DFT results

## VSe2 (vanadium diselenide), two-dimensional (2D) nanosheet, +2% biaxial strain in its plane
DFT-PBEsol results
electron affinity χ: 5.47 eV

## Sc11IrCo3 [Fm-3m, no. 225]
DFT-PBE results
lattice parameter a: 13.25 Å

## spinel ZnSc2O4
rigid-ion Morse (force field) results
polycrystalline shear modulus in the Voigt-Reuss-Hill approximation: 75.79 GPa
aggregate Young's modulus Y (VRH): 197.6 GPa
single-crystal elastic constant C11: 251.8 GPa
single-crystal elastic constant C12: 125.5 GPa
single-crystal elastic constant C44: 85.57 GPa
ν_VRH: 0.303

## cubic Ba2BiSbO6
DFT-r2SCAN results
lattice parameter a: 8.581 Å
mass density: 7.373 g/cm^3
⟨d_NN⟩: 2.232 Å
shortest O–neighbor distance in the first coordination shell: 1.993 Å
longest O bond length in the first coordination shell: 1.993 Å
measured: a = 8.579 Å (diffraction)

## PrLa3Fe5Sb8 [Amm2]
DFT-PBE results
cell volume per atom: 24.1 Å^3/atom

## CoTiO2Br2, two-dimensional (2D) nanosheet, +2% uniaxial strain in its plane, at right angles to a shortest lattice vector, other dimensions held
DFT (LDA) results
electronic DOS in a window of about ±0.2 eV centered on the Fermi energy: 0.638 states/eV per atom
spin polarisation near the Fermi level: -85.61 %
maximum local spin moment: 2.387 Bohr magnetons

## CuAl2-type AgIn2, +1.6% biaxial strain in the (001) plane, other dimensions held
DFT-r2SCAN results
⟨d_NN⟩: 2.957 Å

## SrZr3O6 [R32, no. 155]
DFT-PBEsol results
remark: doubtful: the gap is so narrow that the bands may be crossed or inverted
calculated electronic band gap: 0.02 eV

## NbW [Pm-3m, no. 221]
WC results
electronic DOS in a window of about ±0.2 eV centered on the Fermi energy: 0.560 states/eV per atom
Fermi-surface average of v_F: 8.507 10⁵ m/s

## PtTe2 (platinum ditelluride), two-dimensional (2D) nanosheet
DFT-HSE06 results
calculated direct band gap: 1.429 eV

## MgZn5O6 [P31m, no. 157], -1.5% biaxial strain in the (0001) plane
DFT-PBE results
lattice parameter a: 5.608 Å
length of lattice vector c: 5.358 Å
mass density: 5.088 g/cm^3
⟨d_NN⟩: 1.985 Å
shortest Mg–neighbor distance in the first coordination shell: 1.971 Å
longest Mg bond length in the first coordination shell: 1.984 Å

## Li7NbAs4 [C2/c, no. 15]
DFT-r2SCAN results
cell volume per atom: 18.6 Å^3/atom

## YInGa4N6 [Cm, no. 8]
DFT-PBE results
cell volume per atom: 13.3 Å^3/atom

## WNi2Al [Fm-3m], on the lattice of TiNi2Al
DFT-PBE results
⟨d_NN⟩: 2.553 Å
average of the 8 shortest interatomic distances from the W site: 2.553 Å

## YInAl2O6 [R32, no. 155], -1% biaxial strain in the (0001) plane
DFT-PBE results
lattice parameter a: 5.215 Å
length of lattice vector c: 12.95 Å
mass density: 5.776 g/cm^3
⟨d_NN⟩: 1.951 Å
shortest In–neighbor distance in the first coordination shell: 2.111 Å
longest In bond length in the first coordination shell: 2.111 Å

## VFeP [F-43m, no. 216]
AM05 results
calculated electronic band gap: 0.26 eV